Simulation summary

| Formula | Space group | Case | Theory | Remark | Highest zone-center phonon [cm⁻¹] | lab value |
|---|---|---|---|---|---|---|
| Y4C2SbP | P-6m2, no. 187 | - | HSE06 | without LO-TO splitting | 506 | - |
| Zn2HgS3 | P63mc, no. 186 | - | Stillinger-Weber (force field) | without LO-TO splitting | 456 | - |
| Al2Pd | Fm-3m, no. 225 | - | PBEsol | without LO-TO splitting | 283 | - |
| LuSb2O4Cl | P4/mmm | - | r2SCAN | without LO-TO splitting | 577 | - |
| CuCd2InSe4 | Cm | - | SevenNet-0 (machine-learned potential) | without LO-TO splitting | 183 | - |
| Ru2SrO6 | P-31m, no. 162 | (0001) in-plane biaxial strain of -4.5%, no out-of-plane cell relaxation | LDA | without LO-TO splitting | 690 | unstrained Ru2SrO6 (layered hexagonal, Ru honeycomb, P-31m): highest zone-centre phonon 632.5 cm⁻¹ (powder, 300 K, polarized Raman) |
| CdIr2Sn2 | P-3m1 | +1% biaxial strain in the (0001) plane | HSE06 | without LO-TO splitting | 204 | - |
| Ag2ZnSnS4 | I-42m | - | BEEF-vdW | without LO-TO splitting | 314 | - |